Simulation summary

rhombohedral KNbO3 (space group R3m), -0.75% uniaxial strain along [1-100]; HSEsol; calculated band gap: 3.38 eV
CoPt4 (space group I4/m, #87); DFT (r2SCAN); lowest optical phonon at the zone centre (negative if imaginary): 103.2 cm⁻¹
Sr2In2O5 (space group I-42m, #121), lattice parameters set to Ba2In2O5 values; DSH; calculated band gap: 4.08 eV
KAgH3 (space group I4/mmm, #139); hybrid DFT (HSE06); volume: 14.6 Å³/atom
WNi4Cu (space group F-43m, #216); optB86b-vdW; volume: 11.6 Å³/atom
Ca2LaTaO6 (space group R-3, #148), -0.8% (0001) biaxial strain; hybrid DFT (HSE06); calculated smallest direct gap: 5.403 eV
NbNiSn (space group F-43m, #216); DFT (r2SCAN); volume: 17.8 Å³/atom
AlN (space group P4_2/mnm, #136), -1% (110) biaxial strain; DFT (PBEsol); calculated smallest direct gap: 3.879 eV; vs measured: AlN (F-43m): smallest direct gap 5.93 eV (film, spectroscopic ellipsometry)
Ge2Si5C (space group Pmm2, #25); hybrid DFT (HSE06) (remark: without LO-TO splitting); highest zone-center phonon frequency: 732 cm-1
Cd2HgS2Se (space group Imm2); DFT (PBEsol); formation energy: -0.48 eV/atom
Nb4RuAlN2 (space group P-6m2, #187); PET-MAD-S 1.6 (machine-learned potential); elastic constant C44: 61.08 GPa; Poisson's ratio (Hill average): 0.321; longitudinal speed of sound in a polycrystal: 6.303 km/s; transverse speed of sound in a polycrystal: 3.239 km/s; elastic Debye temperature: 450.1 K
Rb2MgGeTe4 (space group I-42m, #121), +1.6% (100) biaxial strain; DFT (r2SCAN); lattice constant c: 7.354 Å; density: 4.401 g/cm³; mean distance to the nearest neighbour: 2.915 Å; shortest distance from Mg to its first shell of neighbours: 2.856 Å; longest distance from Mg to its first shell of neighbours: 2.856 Å; strain normal to the (100) plane: -0.923 %
Hf3VAl2C2 (space group P3m1); DFT (r2SCAN); density: 8.987 g/cm³; mean distance to the nearest neighbour: 2.364 Å; lattice constant a: 3.180 Å; lattice constant c: 14.02 Å; mean distance from the Hf site to its 3 nearest neighbours: 2.240 Å
BaCaW2O8 (space group I-4); DFT-LDA; energy of mixing from BaWO4 and CaWO4 in the I41/a structure: 38.20 meV/atom
Hf2NbC3 (space group C2/m); DFT (PBEsol); density of states within about 0.4 eV of the Fermi level: 0.255 states/eV per atom
SrSiP2 (space group I-42d, #122); DFT (PBEsol); formation energy: -0.72 eV/atom